Simulation summary

Pb8STe7 (P-1) / SOGGA / calculated widest gap near the Fermi level: 0.574 eV / calculated gap between filled and empty levels: 0.574 eV
Al<sub>2</sub>N<sub>4</sub>SnZn (No. 6), neutral Sn-site vacancy, 32-site supercell / DD-RSH-CAM (remark: doubtful: the run may have ended in a false, metastable or unconverged electronic or spin state) / calculated widest gap near the Fermi level: 0.593 eV / calculated gap between filled and empty levels: 0.000 eV
I<sub>4</sub>Po (No. 15) / r2SCAN+D3(BJ) / calculated widest gap near the Fermi level: 1.766 eV / calculated gap between filled and empty levels: 1.766 eV
S<sub>2</sub>Sn (No. 166), Sn-site Si (site 1 of 2), site fraction 1/12 / rVV10 / calculated widest gap near the Fermi level: 0.797 eV / calculated gap between filled and empty levels: 0.797 eV; vs experiment: undoped S2Sn (P-3m1): band gap = 2.34 eV (indirect absorption edge at 5-300 K)
O<sub>7</sub>P<sub>2</sub>Sr<sub>2</sub> (No. 12), P-site Sn, doped with 16.7% tin / PBEsol / calculated widest gap near the Fermi level: 4.011 eV / calculated gap between filled and empty levels: 0.000 eV
Bi2S3O12 (C2/c), Sb substituting for Bi, 1 in 4 / HSE06 / calculated widest gap near the Fermi level: 5.649 eV / calculated gap between filled and empty levels: 5.649 eV
CdSiN2 (Pna21), C substituting for N (site 2 of 2), 1 in 16 / HSE06 (remark: doubtful) / calculated widest gap near the Fermi level: 1.194 eV
Al<sub>2</sub>GaIn<sub>4</sub>P<sub>7</sub> (No. 44), neutral antisite Ga on the Al sublattice (site 1 of 2), 28-site supercell / LDA / calculated widest gap near the Fermi level: 0.878 eV / calculated gap between filled and empty levels: 0.878 eV
gasparite-(La) (AsLaO<sub>4</sub>), neutral As-site vacancy, 24-site supercell / HSE06 / calculated widest gap near the Fermi level: 3.229 eV / calculated gap between filled and empty levels: 3.229 eV / net spin moment of the cell: 1 μB / largest spin moment on one atom: 0.321 μB
TiS3 (P21/m), Cr substituting for S (site 3 of 3), 1 in 24 / DD-r2SCANH / calculated widest gap near the Fermi level: 0.878 eV / calculated gap between filled and empty levels: 0.878 eV / net spin moment of the cell: 4 μB / largest spin moment on one atom: 3.193 μB; vs experiment: undoped TiS3 (P21/m): band gap = 1.3 eV
Hf2SnSe6, Pb substituting for Sn in a sheet, 1 in 4 / sX-LDA / calculated widest gap near the Fermi level: 0.677 eV / calculated gap between filled and empty levels: 0.290 eV
Cl<sub>3</sub>K (No. 2), Cl-site S (4-fold site), site fraction 1/24 / r2SCAN-L / calculated widest gap near the Fermi level: 0.825 eV / calculated gap between filled and empty levels: 0.825 eV
orthorhombic BaSi<sub>2</sub> (No. 62), Si-site F (site 2 of 3), site fraction 1/16 / DD-r2SCANH / calculated widest gap near the Fermi level: 0.814 eV / calculated gap between filled and empty levels: 0.814 eV / net spin moment of the cell: 1 μB / largest spin moment on one atom: 0.156 μB; vs experiment: undoped BaSi2 (Pnma): band gap = 1.3 eV
S (No. 19) / HSE06+D3(BJ) / calculated widest gap near the Fermi level: 2.635 eV / calculated gap between filled and empty levels: 2.635 eV; vs experiment: S (native sulfur, Fddd): band gap = 2.6 eV (approximate)
Cd<sub>5</sub>PbSe<sub>6</sub> (No. 146), neutral Se-site vacancy (site 3 of 4), 24-site supercell / LDA / calculated widest gap near the Fermi level: 0.580 eV / calculated gap between filled and empty levels: 0.580 eV
AsSb<sub>3</sub>Se<sub>6</sub> (No. 11) / HISS / calculated widest gap near the Fermi level: 0.556 eV / calculated gap between filled and empty levels: 0.556 eV